crystal  space group  case  experimental value  theory  remark  result
monoclinic LaLu5N6  C2/m  -  -  PET-MAD-S 1.6 (machine-learned potential)  -  Debye temperature derived from elastic moduli 473.2 K
Ni  Fm-3m  (110) surface, 7.3 Å film  work function = 5.04 eV (fcc, single crystal, (110) face, photoemission)  WC  -  workfunction 4.57 eV
CaS2O6  -  scandium at the calcium position (Sc_Ca) in a sheet, on 1 of 4 sublattice sites  -  MS1  -  net magnetic moment of the simulation cell (spin only) 1 μB; largest single-site spin moment (m_max) 0.808 μB
monoclinic Ta2W2Se7Te  Pm  iron at the tantalum position (Fe_Ta) (next to 5 Se and 1 Te), on 1 of 4 sublattice sites  -  BEEF-vdW  -  mean density of states in a window of roughly ±0.4 eV centred on EF 0.352 states/eV per atom; spin polarisation near the Fermi level 19.88 %; largest single-site spin moment (m_max) 1.606 μB
monoclinic Hf2ZrFe4Ge4  C2/m  neutral zirconium-on-hafnium antisite defect (Zr_Hf), supercell of 33 atoms  -  r²SCAN+rVV10  -  net magnetic moment of the simulation cell (spin only) 25.99 μB; largest single-site spin moment (m_max) 2.629 μB
Ti2Ir6B  Fm-3m  V substituting for Ti, 1 in 8  -  DFT-PBEsol  -  substitution energy E_sub 1.73 eV
orthorhombic CaGa2Al  Pnma  neutral gallium self-interstitial (Ga_i), supercell of 32 atoms  -  DFT-r2SCAN  -  mean density of states in a window of roughly ±0.4 eV centred on EF 0.232 states/eV per atom
cubic BaRa3Te4  Pm-3m  -  -  PET-MAD-S 1.6 (machine-learned potential)  -  V/N 47.0 Å3/atom
trigonal Sr3PtGa3Ge2  P31m  -  -  r²SCAN+rVV10  -  mean density of states in a window of roughly ±0.4 eV centred on EF 0.376 states/eV per atom
rhombohedral Pd5In  R32  neutral missing palladium atom (v_Pd) (next to 3 In and 9 Pd), Pd-rich limit, 24-atom supercell  -  DFT-HSE06  doubtful: it includes the strain energy of another functional's geometry  formation enthalpy 1.08 eV
kutnahorite (CaMnC2O6)  -  iron at the manganese position (Fe_Mn), on 1 of 4 sublattice sites  -  DFT-PBEsol  -  net magnetic moment of the simulation cell (spin only) 19 μB; largest single-site spin moment (m_max) 4.477 μB
tetragonal WPt2Ni (100) surface  I4/mmm  t_film = 3.8 Å  -  DFT-r2SCAN  -  average nearest-neighbor distance ⟨dNN⟩ 2.522 Å; slab thickness between the outermost nuclei 2.123 Å; minimum distance between any two atoms 2.452 Å
orthorhombic LuCoH3 (100) surface  Cmcm  t_film = 3.5 Å  -  DFT-PBEsol  -  ionization potential (IP) 2.79 eV
orthorhombic Sc6Zn5Sn (010) surface  Cmmm  t_film = 14.2 Å  -  DFT-PBEsol  -  workfunction 3.78 eV
trigonal Na2LiRhH6  P-3m1  neutral lithium self-interstitial (Li_i), 60-atom host supercell, chemical potentials taken from the elemental phases  -  DFT-HSE06  doubtful: it includes the strain energy of another functional's geometry  formation enthalpy 0.75 eV
Sc2Zn2Al  P4/mbm  (100) surface, 13.4 Å film  -  DFT-r2SCAN  -  mean density of states in a window of roughly ±0.2 eV centred on EF 0.707 states/eV per atom
tetragonal V3Rh2 (110) surface  I4/mmm  t_film = 8.3 Å  -  DFT-r2SCAN  -  average nearest-neighbor distance ⟨dNN⟩ 2.449 Å; slab thickness between the outermost nuclei 6.281 Å; minimum distance between any two atoms 2.379 Å
triclinic LaGaAl2O6  P-1  -  -  DFT-HSE06  -  V/N 12.3 Å3/atom
NpAl3  Pm-3m  -  ordered moment = 1.3 μB (polycrystal, for Np, neutron diffraction and 237Np Mössbauer spectroscopy)  TASK  not the ground state  mean density of states in a window of roughly ±0.4 eV centred on EF 1.059 states/eV per atom; spin polarisation near the Fermi level 68.72 %; largest single-site spin moment (m_max) 3.789 μB
rhombohedral La3PbC  R-3m  aluminum at the lead position (Al_Pb), on 1 of 7 sublattice sites  -  r²SCAN+SOC  doubtful: it includes the strain energy of another functional's geometry  substitution energy E_sub 1.34 eV
MgCdTe2  C2/m  -  -  DFT-r2SCAN  -  a 14.13 Å; cell parameter along the b axis 4.253 Å; unit cell dimension c 7.385 Å
orthorhombic Na2CdBr4  Cmmm  neutral missing bromine atom (v_Br) (4-fold site), 28-atom host supercell, chemical potentials taken from the elemental phases  -  PET-MAD-S 1.6 (machine-learned potential)  -  formation enthalpy 2.62 eV
Ni3Cu7  C2/m  (010) surface, 5.3 Å film  -  DFT-r2SCAN  -  surface formation energy 2.07 J/m2
monoclinic Ca4FeMn2C5  C2/m  -  -  DFT-PBEsol  -  average bond length from Mn to its 2 closest atoms 1.885 Å
hexagonal Li2Ba2PSb  P-6m2  -  -  DFT-r2SCAN  -  orientationally averaged effective hole mass (harmonic average) 0.332 m0
BaMg2Ag2Ga2  R-3m  (10-11) surface, 3.9 Å film  -  optPBE-vdW  doubtful: it includes the strain energy of another functional's geometry  surface formation energy 0.78 J/m2
YAuIn  P31m  neutral Au-on-Y antisite, 27-atom cell, from the pure elements  -  DFT-PBEsol  -  formation enthalpy 2.49 eV
tetragonal ZrCrB (001) surface  P4/nmm  t_film = 13.4 Å  -  SCAN+rVV10  -  calculated bandgap 0.00 eV
monoclinic CsKZnSn  P2_1/m  neutral missing tin atom (v_Sn), supercell of 32 atoms  -  vdW-DF2  -  net magnetic moment of the simulation cell (spin only) 0.000 μB; largest single-site spin moment (m_max) 0.000 μB
monoclinic Sr2MgPoO6  C2/m  neutral polonium-on-strontium antisite defect (Po_Sr), 30-atom host supercell, chemical potentials taken from the elemental phases  -  DFT-r2SCAN  -  formation enthalpy 5.51 eV
tetragonal Pd6SnTe2  I4mm  -  -  optB88-vdW  -  mean density of states in a window of roughly ±0.2 eV centred on EF 0.414 states/eV per atom
tetragonal Zr4CrZn3 (110) surface  P4/mmm  t_film = 6.9 Å  -  DFT-HSE06  -  mean density of states in a window of roughly ±0.2 eV centred on EF 0.494 states/eV per atom; largest single-site spin moment (m_max) 3.510 μB